DFT results

PBE predicts that orthorhombic Na1 O6 Sc1 Se2 (Pnma) has a formation energy of -1.72 eV/atom. When Ca1 I2 (P-3m1) is measured, the band gap is 6.0 eV. HSE06 predicts that trigonal Ca1 I2 (P-3m1) has a calculated band gap of 5.02 eV. r2SCAN+rVV10 gives stibnite Sb2S3 (remark: the highest polar mode's) a TO phonon at Γ of 344 cm⁻¹. In experiments on ZnS (F-43m), the static permittivity is 8.9 (300 K, oscillator fit to infrared reflectivity). revPBE+D3 predicts that zinc-blende ZnS (F-43m) has a static dielectric constant of 8.6. LDA gives Fe3Si (Fm-3m) a bulk modulus of 270 GPa. r2SCANh predicts that orthorhombic In1 K1 O6 Te2 (Pnma) has a formation energy of -1.48 eV/atom. Experimentally, LaAl2 (Fd-3m) has a formation enthalpy of -36.1 kcal/mol (298 K). PBE0 predicts that cubic Laves phase LaAl2 has a formation energy of -0.59 eV/atom. Measurements on BiVO4 (phase not stated) find a refractive index of 2.45 (at 670 nm, mean index). r2SCAN0 predicts that tetragonal scheelite BiVO4 (I41/a) (remark: of the electrons alone, at long wavelengths) has a refractive index of 2.37 and a birefringence of 0.161. G0W0 and the Bethe-Salpeter equation, for the lowest exciton, which may be dark or indirect predicts that hexagonal Ga3 Ge2 Nd3 O10 S3 (P-62c) (with r2SCAN cell and atomic positions) (remark: 4f levels left out) has a calculated optical gap of 5.01 eV. PBE0 gives zabuyelite (Li2CO3) (C2/c) an electronic permittivity of 2.27. As measured, CoSi (P213) has a = 4.438 Å (cubic chiral CoSi (B20)). vdW-DF-cx predicts that B20 CoSi has a lattice constant a of 4.401 Å. In the lab, Al1 O8 Te2 V1 (P21/c) shows a band gap of 2.9 eV (UV-vis diffuse reflectance). HSE06 predicts that monoclinic Al1 O8 Te2 V1 (P2_1/c) (geometry from r2SCAN plus rVV10 nonlocal correlation) has a calculated band gap of 3.94 eV.